Calculated properties

With DFT (PBE), we obtain for sulvanite-type Cu3TaS4 [P-43m] a calculated widest band gap in the vicinity of the Fermi level of 1.910 eV and a calculated gap between the highest occupied and lowest unoccupied levels of 1.910 eV. As measured, it has a band gap of 2.75 eV (powder, optical measurement). With PET-OMAD-S (machine-learned potential), we obtain for orthorhombic MgYRu [Cmcm, no. 63] (remark: doubtful: it relaxed to a cell whose proportions differ from the given one's by over 8%) a lowest optical-branch frequency at the BZ center (negative for an imaginary mode) of -56.63 cm⁻¹. Calculations on a (001)-oriented film of GeO₂ (thickness t ≈ 11 Å) with PBE+D3(BJ) yield a calculated smallest direct gap of 2.092 eV. Calculations on Zr_W in hexagonal ordered W₀.₅Mo₀.₅N [P6₃/mmc, no. 194] (1 in every 8 substituted) with DFT (PBEsol) yield a density of states N(E) averaged over approximately E_F ± 0.4 eV of 0.403 states/eV per atom. Calculations on Te_I in vacancy-ordered double perovskite Cs₂PtI₆ (x_Te = 16.7%) with DFT (r2SCAN) yield a total magnetic moment per cell of 1 μ_B and a largest local magnetic moment (spin contribution) of 0.365 μ_B. With DFT (LDA), we obtain for a (101̄0)-oriented rhombohedral ordered CsCl₀.₅I₀.₅ surface [R3̄m, no. 166] (10.1-Å-thick slab) a γ_surf of 0.30 J/m². With DFT (PBE), we obtain for a (110)-oriented cubic ScGa surface [Pm3̄m, no. 221] (4.7-Å-thick slab) a density of states N(E) averaged over approximately E_F ± 0.2 eV of 1.043 states/eV per atom. Calculations on As_Te (next to 3 Bi) in monoclinic Bi₃SbSe₂Te₄ [Cm, no. 8] (x_As = 25%) with revPBE yield a calculated gap between the highest occupied and lowest unoccupied levels of 0.000 eV. Calculations on a (001)-oriented B1 ScN surface (15.8-Å-thick slab) with DFT (PBE) yield an average nearest-neighbor distance of 2.218 Å, a distance between the top and bottom atomic planes of the slab of 13.42 Å and a minimum nearest-neighbour distance of 2.181 Å. With DFT (r2SCAN), we obtain for the (100) surface of HfO2 [P42/nmc] (9.0 Å film) an IP of 5.29 eV. With DFT (LDA), we obtain for monoclinic ordered Mg₀.₅Cd₀.₅Cl₂ [C2/m, no. 12] a directionally averaged hole effective mass (harmonic mean) of 1.403 m_e. With DFT (PBE), we obtain for cubic ordered Cs₀.₇₅K₀.₂₅Br [Im3̄m, no. 229] a mean electronic dielectric constant ε_∞ of 2.898, a n_∞ (orientational average) of 1.702 and a refractive index difference n_e − n_o of 0.000. Calculations on Te_Pt⁰ in trigonal PtTe₂ [P3̄m1, no. 164] (periodic cell with 27 atoms) with DFT (PBE) yield a density of states N(E) averaged over approximately E_F ± 0.4 eV of 0.426 states/eV per atom. With revTPSS, we obtain for the (10-10) surface of hexagonal diamond Si [P63/mmc] (10.0 Å film, hydrogen-capped) an IP of 4.64 eV. With HSE06@PBE, we obtain for a (010)-oriented monoclinic ordered In₀.₅Al₀.₅P₀.₂₅As₀.₇₅ surface [Cm, no. 8] (10.2-Å-thick slab) a calculated smallest direct gap of 1.828 eV. Calculations on the (110) surface of CoNiB [Fmmm] (5.4 Å film) with DFT (PBE) yield a calculated VBM–CBM gap of 0.00 eV. With DFT (PBEsol), we obtain for a (001)-oriented film of CoNiGeSi (thickness ≈ 9 Å, indices referred to the ordered cell, Ir substituted for the outermost Co) a density of states N(E) averaged over approximately E_F ± 0.2 eV of 0.338 states/eV per atom. Calculations on the (110) surface of rock-salt ZrN [Fm-3m] (6.5 Å film) with SevenNet-0 (machine-learned potential) yield a γ_surf of 2.00 J/m². Calculations on Nᵢ⁰ in B2 AuMg (periodic cell with 32 atoms) with DFT (PBE) yield a largest host-atom relaxation distance of 0.564 Å. With DFT (PBEsol), we obtain for the (11-20) surface of CSi2 [P3m1] (6.4 Å film) a conduction band minimum below the vacuum level of 4.89 eV. With hybrid DFT (HSE06), we obtain for tetragonal MgTe₃ [P4̄2₁m, no. 113] a calculated VBM–CBM gap of 0.99 eV. With rSCAN, we obtain for Br_S (site 1 of 4) in orthorhombic TaMo₃S₈ [Pmm2, no. 25] (1 in every 16 substituted) (remark: doubtful: it includes the strain energy of another functional's geometry) a substitution energy E_sub of -0.05 eV. Calculations on a (111)-oriented film of ThTl₃ (thickness t ≈ 11 Å) with rev-vdW-DF2 yield a calculated VBM–CBM gap of 0.00 eV. Calculations on O_N (site 2 of 4) in trigonal ordered In₀.₇₅Ga₀.₂₅N [P3m1, no. 156] (1 in every 16 substituted) with DFT (PBEsol) yield a substitution energy E_sub of -2.27 eV. With PET-OMAD-S+D3(BJ) (machine-learned potential), we obtain for tetragonal ordered AgAl₀.₅Ga₀.₅Te₂ [I4̄, no. 82] an atomic volume of 28.9 A^3/atom. With DFT (PBE), we obtain for orthorhombic HfZrAu₃In₃ [Fmm2, no. 42] a D_calc of 12.26 g cm⁻³, an average nearest-neighbor distance of 3.025 Å, a unit-cell edge length a of 8.597 Å, a cell length b of 8.600 Å, a unit-cell edge length c of 17.67 Å and a Zr–neighbour distance averaged over the 12 closest atoms of 3.073 Å. With DFT (PBE), we obtain for rhombohedral Ti₂MnB₆ [R3̄m, no. 166] a D_calc of 4.767 g cm⁻³, an average nearest-neighbor distance of 1.927 Å, a unit-cell edge length a of 5.216 Å, a unit-cell edge length c of 9.560 Å, a Mn–neighbour distance averaged over the 12 closest atoms of 2.354 Å and a Ti–neighbour distance averaged over the 12 closest atoms of 2.361 Å. Calculations on a sheet of InGaSeTe with DFT (PBEsol) (remark: doubtful) yield an IP of 4.89 eV. With DFT (r2SCAN), we obtain for monoclinic Li₄ZrPbO₆ [C2, no. 5] (remark: doubtful: it includes the strain energy of another functional's geometry) a mixing energy relative to Li₂ZrO₃ and Li₂PbO₃ in the C2/c structure of 16.44 meV/atom. Calculations on monoclinic Al₅InAs₆ [Cm, no. 8] with revPBE yield a calculated smallest direct gap of 1.610 eV. Calculations on V_Ba⁰ in orthorhombic BaCl₂ [Pnma, no. 62] (Cl-rich case, periodic cell with 24 atoms) with DFT (r2SCAN) (remark: doubtful: it includes the strain energy of another functional's geometry) yield a formation energy of 1.08 eV. With SevenNet-0 (machine-learned potential), we obtain for the (100) surface of Sr2CuO3 [Immm] (3.6 Å film) a γ_surf of 0.73 J/m².